Formula; Space group; Case; Method; Remark; Result; lab value
HfO₂ (polar orthorhombic Pca2₁) doped with Mg on 3.12% of the cation sublattice and charge-balanced by vacancies on 1.56% of O sites; -; (111) film at +2% biaxial strain, one quasi-random Hf31MgO63 cell; DFT (r2SCAN); not checked against measurements; "a-axis lattice constant 5.295 Å; unit-cell dimension along the b axis 5.072 Å; c-axis lattice constant 5.098 Å"; -
rocksalt MgO with 4 Mg replaced by Be in a supercell of 16 formula units; -; one quasi-random cell, (001) film at -2% biaxial strain, space group P1, pseudocubic axes a ≤ b; r²SCAN+rVV10; not checked against measurements; "a-axis lattice constant 4.060 Å; length of lattice vector b 4.068 Å; c lattice parameter 4.239 Å; formula unit volume V_fu 17.48 Å^3; maximum deviation from 90° of the angles between lattice vectors 1.5 degrees"; -
CsCl-type CdAg; -; -; DFT-PBEsol; the lattice has imaginary phonons at 295 K in one or more functionals; cell parameter a 3.3086 Å; a = 3.332 Å (β' (B2), stable below 210 °C)
Ti2Pd3; Cmcm; axes c < b < a; DFT (r2SCAN); -; "cell parameter a 14.296 Å; length of lattice vector b 4.690 Å; c lattice constant 4.597 Å"; a = 14.33, b = 4.64, c = 4.61 Å (diffraction, on the paper's own axes)
Be/O co-doped AlN (2.08% Be on metal sites, 2.08% O on anion sites) constrained to the flat-layered hexagonal geometry; -; stress-free, one quasi-random Al47BeN47O cell; DFT (LDA); not checked against measurements; "a-axis lattice constant 3.272 Å; c-axis lattice constant 4.096 Å"; -
Co₂ZrSi₂; I4/mmm, #139; -; RPBE; -; "cell parameter a 3.767 Å; c lattice constant 9.7318 Å"; -
Hf₀.₅Zr₀.₅O₂ (polar orthorhombic Pca2₁) doped with La on 6.25% of the cation sublattice and charge-balanced by vacancies on 1.56% of O sites; -; (001) film at +2% biaxial strain, one quasi-random Hf15Zr15La2O63 cell; DFT-PBEsol; not checked against measurements; "a-axis lattice constant 5.377 Å; unit-cell dimension along the b axis 5.161 Å; c-axis lattice constant 5.041 Å"; -
layered hexagonal (held flat) AlN with Ca on 25% of the cation sites and Ta on 12.5% of the cation sites; -; stress-free, one quasi-random Al30Ca12Ta6N48 cell; DFT (r2SCAN); not checked against measurements; "a-axis lattice constant 3.549 Å; c-axis lattice constant 4.341 Å"; -
rutile phase of TiO₂; -; (110) film at +0.5% biaxial strain, space group Ima2, the ideal rutile cell's axes a ≤ b; DFT-PBEsol; not checked against measurements; "a-axis lattice constant 4.597 Å; length of lattice vector b 4.597 Å; c lattice parameter 2.954 Å; formula unit volume V_fu 31.22 Å^3; maximum deviation from 90° of the angles between lattice vectors 0.5 degrees"; -
LaAlO₃ with the perovskite structure; -; (111) film at +2% biaxial strain, space group R-3c, pseudocubic axes a ≤ b ≤ c; r²SCAN+rVV10; not checked against measurements; "a-axis lattice constant 3.819 Å; length of lattice vector b 3.819 Å; c lattice parameter 3.819 Å; formula unit volume V_fu 55.67 Å^3; average bond angle at anions shared by neighboring octahedra 168.2 degrees; maximum deviation from 90° of the angles between lattice vectors 1.1 degrees"; -
polar orthorhombic (Pca21) ZrO2 with uncompensated vacancies on 3.12% of the O sites; -; (001) film at -2% biaxial strain, Zr32O62 cell; DFT (r2SCAN); not checked against measurements; "a-axis lattice constant 5.177 Å; unit-cell dimension along the b axis 4.972 Å; c-axis lattice constant 5.150 Å"; -
a random diamond-cubic Ge0.75Sn0.25 alloy; -; -; DFT (r2SCAN); -; "lattice parameter (a) 5.904 Å; average Ge-Ge bond length, d_avg 2.492 Å; mean Ge-Sn bond length 2.627 Å; average Sn-Sn bond length, d_avg 2.768 Å"; -
Sc-substituted wurtzite GaN (66.7% cation-site substitution); -; stress-free, one quasi-random Sc32Ga16N48 cell; r²SCAN+rVV10; -; "a-axis lattice constant 3.549 Å; c-axis lattice constant 4.637 Å"; -
Li and Ta co-doped wurtzite AlN (12.5% and 12.5% of cation sites, respectively); -; stress-free, one quasi-random Al36Li6Ta6N48 cell; DFT-PBEsol; not checked against measurements; "a-axis lattice constant 3.215 Å; c-axis lattice constant 4.849 Å"; -
polar orthorhombic (Pca21) HfO₂ with Ce on 6.25% of the cation sites; -; (001) film at +2% biaxial strain, one quasi-random Hf30Ce2O64 cell; DFT (r2SCAN); not checked against measurements; "a-axis lattice constant 5.374 Å; unit-cell dimension along the b axis 5.159 Å; c-axis lattice constant 5.033 Å"; -
SrTiO₃ with the perovskite structure; -; (110) film at -2% biaxial strain, space group Imm2, pseudocubic axes a ≤ b; DFT-PBEsol; not checked against measurements; "a-axis lattice constant 3.881 Å; length of lattice vector b 3.882 Å; c lattice parameter 3.815 Å; formula unit volume V_fu 57.45 Å^3; average bond angle at anions shared by neighboring octahedra 168.8 degrees; maximum deviation from 90° of the angles between lattice vectors 2.0 degrees"; -
Al₀.₆₇Sc₀.₃₃N in the zinc blende structure with magnesium occupying 2.08% of the cation sites and oxygen 2.08% of the anion sites; -; stress-free, one quasi-random Al31Sc16MgN47O cell; DFT-PBEsol; not checked against measurements; a-axis lattice constant 4.537 Å; -
Sn₃PtBa; I4mm, #107; -; DFT (r2SCAN); -; "cell parameter a 4.932 Å; c lattice constant 11.162 Å"; a = 4.85 Å (single crystal, single-crystal X-ray diffraction)
In-doped rocksalt Al₀.₈₃Sc₀.₁₇N with 4.17% of the cation sites substituted; -; stress-free, one quasi-random Al38Sc8In2N48 cell; r²SCAN+rVV10; not checked against measurements; a-axis lattice constant 4.158 Å; -
wurtzite AlN with Sr on 4.17% of the cation sites and Zr on 4.17% of the cation sites; -; stress-free, one quasi-random Al44Sr2Zr2N48 cell; DFT (r2SCAN); not checked against measurements; "a-axis lattice constant 3.166 Å; c-axis lattice constant 5.032 Å"; -
cation-codoped polar orthorhombic Hf₀.₅Zr₀.₅O₂ containing La (6.25% of cation sites) and Ta (6.25% of cation sites); -; (001) film at 0% biaxial strain, one quasi-random Hf14Zr14La2Ta2O64 cell; DFT (LDA); not checked against measurements; "a-axis lattice constant 5.216 Å; unit-cell dimension along the b axis 5.035 Å; c-axis lattice constant 5.050 Å"; -
Cr₂Ta; Fd3̄m, #227; -; DFT (r2SCAN); -; cell parameter a 6.893 Å; a = 6.961 Å (low-temperature, MgCu2 type)
wurtzite GaN in which Be replaces 18.8% of the cations and 6.25% of the N sites are left vacant for charge compensation; -; stress-free, one quasi-random Ga39Be9N45 cell; DFT-PBEsol; not checked against measurements; "a-axis lattice constant 3.144 Å; c-axis lattice constant 5.109 Å"; -
Hf-substituted perovskite CaTiO₃ (1 Hf on Ti sites per 8 formula units); -; stress-free, space group P1, pseudocubic axes a ≤ b ≤ c; DFT (LDA); not checked against measurements; "a-axis lattice constant 3.780 Å; length of lattice vector b 3.795 Å; c lattice parameter 3.798 Å; formula unit volume V_fu 54.46 Å^3; average bond angle at anions shared by neighboring octahedra 151.7 degrees; maximum deviation from 90° of the angles between lattice vectors 1.4 degrees"; -
TiO₂ (anatase, 16 f.u.) with Al on 1 of the Ti sites and F on 1 of the O sites; -; lowest arrangement found, stress-free, space group Pm, the ideal anatase cell's axes a ≤ b; r²SCAN+rVV10; not checked against measurements; "a-axis lattice constant 3.768 Å; length of lattice vector b 3.771 Å; c lattice parameter 9.502 Å; formula unit volume V_fu 33.75 Å^3"; -
zb-AlN:Nd with Nd on 8.33% of cation sites; -; stress-free, one quasi-random Al44Nd4N48 cell; DFT (LDA); not checked against measurements; a-axis lattice constant 4.426 Å; -
RhZr₂; I4/mcm, #140; -; DFT (r2SCAN); the lattice has imaginary phonons at 295 K in one or more functionals; "cell parameter a 6.492 Å; c lattice constant 5.657 Å"; a = 6.496, c = 5.605 Å
layered hexagonal (held flat) Al0.67Sc0.33N with Lu on 4.17% of the cation sites; -; stress-free, one quasi-random Al30Sc16Lu2N48 cell; DFT (r2SCAN); not checked against measurements; "a-axis lattice constant 3.456 Å; c-axis lattice constant 4.328 Å"; -
zinc blende AlN with B on 25% of the cation sites; -; stress-free, one quasi-random Al36B12N48 cell; DFT-PBEsol; not checked against measurements; a-axis lattice constant 4.192 Å; -
sphalerite-structure GaN:(Mg,Ti) with 8.33 at.% Mg and 8.33 at.% Ti relative to all cations; -; stress-free, one quasi-random Ga40Mg4Ti4N48 cell; DFT-PBEsol; not checked against measurements; a-axis lattice constant 4.521 Å; -
polar orthorhombic Hf₀.₇₅Zr₀.₂₅O₂ (space group Pca2₁); -; stress-free, one quasi-random Hf24Zr8O64 cell; DFT (LDA); -; "a-axis lattice constant 5.190 Å; unit-cell dimension along the b axis 4.987 Å; c-axis lattice constant 5.006 Å"; -
Ca and Ti co-doped wurtzite AlN (8.33% and 8.33% of cation sites, respectively); -; (0001) film at -3% biaxial strain, one quasi-random Al40Ca4Ti4N48 cell; DFT (r2SCAN); not checked against measurements; "a-axis lattice constant 3.088 Å; c-axis lattice constant 5.138 Å"; -